DFT results

DFT-r2SCAN gives tetragonal Ag1 Cu1 La1 [P4/nmm, no. 129] a density of states within about 0.2 eV of the Fermi energy of 0.860 states/eV per atom, an unscreened plasma energy averaged over polarisation directions of 4.330 eV, a Drude ħω_p (ab-plane component) of 4.835 eV, a Drude plasma energy ħω_p along the c axis of 3.079 eV, a ρ × λ (directional average) of 11.53 10⁻¹⁶ Ω m² and a product of resistivity and electron mean free path in the ab plane of 9.303 10⁻¹⁶ Ω m². r2SCAN+D4 predicts that In4AsP3 [Cm] has a directional harmonic mean hole mass ⟨1/m_h*⟩⁻¹ of 0.171 m_0. DD-RSH-CAM gives trigonal Cs1 F6 Li1 Pd1 [P312, no. 149] a calculated VBM–CBM gap of 9.01 eV. DFT-HSE06 gives Zr4S3SeTe4 [P3m1] (on the lattice of Sn4S3SeTe4) a calculated direct band gap of 0.767 eV. DFT-HSE06 gives PbGeP2 [I-42d] a calculated VBM–CBM gap of 0.29 eV. PET-OMat-S (machine-learned potential) gives rhombohedral Mg1 S4 Se1 Zn4 [R3m, no. 160] (+3% isotropic strain within the (0001) plane) an E(ε) − E(0) of 14.53 meV per atom and a mean in-plane normal stress in the tension-positive convention of 3.456 GPa. optB88-vdW gives hexagonal As1 La1 Sb1 [P-6m2, no. 187] a lowest optical phonon frequency at Γ (imaginary shown as negative) of 45.59 cm⁻¹. DFT-r2SCAN predicts that monoclinic ordered Rb0.5K0.5O [C2/c, no. 15] has a volume per atom of 20.5 Å^3/atom. DFT (LDA) gives tetragonal Cu2 Hg1 S4 Si1 [I-42m, no. 121] an elastic stiffness coefficient c13 of 79.76 GPa, an elastic stiffness coefficient c33 of 116.2 GPa, an elastic stiffness coefficient c44 of 41.80 GPa, a Poisson's ratio from the Hill-averaged bulk and shear moduli of 0.347, a polycrystalline longitudinal sound velocity of 4.990 km/s and a transverse sound velocity v_t of the polycrystalline aggregate of 2.416 km/s. DFT-HSE06 gives cubic Cu4 In1 Zr1 [F-43m, no. 216] a volume per atom of 14.9 Å^3/atom. DFT-r2SCAN predicts that tetragonal B2 Co2 Mg1 [I4/mmm, no. 139] has an a-axis lattice constant of 3.435 angstrom, a lattice parameter c of 8.157 angstrom, a mass density of 5.651 g/cc and an average distance from each atom to its closest neighbor of 2.108 angstrom. MS-B86bl gives AlB2-type CrB2 [P6/mmm] (+1.5% shear strain between [1-100] and [11-20]) a density of states within about 0.2 eV of the Fermi energy of 0.441 states/eV per atom, a mean Fermi velocity ⟨v_F⟩ of 3.284 10⁵ m/s, a degree of spin polarisation around E_F of 60.73 %, a highest spin magnetic moment among all atomic sites of 1.996 Bohr magnetons, an E(ε) − E(0) of 1.267 meV per atom and a shear stress of 3.345 GPa. Experimentally, unstrained CrB2 (hexagonal C32 (AlB2-type), P6/mmm) has an ordered moment of 0.5 μB (single crystal, for Cr, neutron scattering).